Computed values

## hexagonal InCl<sub>3</sub> (P6<sub>3</sub>/mmc)
HSE06+D3 results
total magnetic moment per atom: 0.0 μB/atom

## triclinic KNbMoO<sub>6</sub> (P1)
HSE06 results
calculated energy band gap: 3.4 eV

## double perovskite Ba<sub>2</sub>LuSbO<sub>6</sub>
HSE06 results
calculated minimum direct band gap: 5.41 eV

## cubic RbLiGeF<sub>6</sub> (F-43m)
r2SCAN results
volume per atom: 14 Å^3/atom

## rhombohedral ThTaN<sub>3</sub> (R-3c)
r2SCAN results
mass density: 11.54 g/cc
atomization energy per atom: 7.34 eV per atom

## orthorhombic CsClO<sub>4</sub> (Pnma)
r2SCAN results
volume per atom: 19 Å^3/atom
experiment: CsClO4 (F-43m): volume = 21.01 Å³/atom (diffraction)

## β-HfMo<sub>2</sub>O<sub>8</sub>
r2SCAN results
ion-clamped dielectric constant: 4.47
minimum optical phonon frequency at q = 0: 69 cm⁻¹
highest Γ-point phonon frequency including LO–TO splitting: 1026 cm⁻¹

## orthorhombic NiPtS<sub>2</sub> (Pmmm)
HSE06, on the structure from r2SCAN, of the electrons alone, at long wavelengths results
n (HSE06): 3.235
Δn (HSE06): 0.557

## cubic Li<sub>2</sub>BeH<sub>4</sub> (Fd-3m)
r2SCAN results
ion-clamped dielectric constant: 3.69
minimum optical phonon frequency at q = 0: 132 cm⁻¹
highest Γ-point phonon frequency including LO–TO splitting: 1634 cm⁻¹

## monoclinic AsTe (C2/m)
r2SCAN results
mass density: 4.92 g/cc
atomization energy per atom: 2.54 eV per atom

## trigonal LiScMgSb<sub>2</sub> (P3m1)
HSE06 results
calculated energy band gap: 0.6 eV

## cubic K<sub>2</sub>ZrTeO<sub>6</sub> (Fm-3m)
r2SCAN results
electron density-of-states effective mass: 0.86 m_0
minimum directional electron effective mass: 0.42 m_0
electron effective mass in the heaviest direction: 0.42 m_0
splitting between the lowest and next conduction bands at the conduction band minimum: 1.99 eV
hole DOS mass: 7.71 m_0
effective hole mass m<sub>h</sub>* along the direction of smallest mass: 2.00 m_0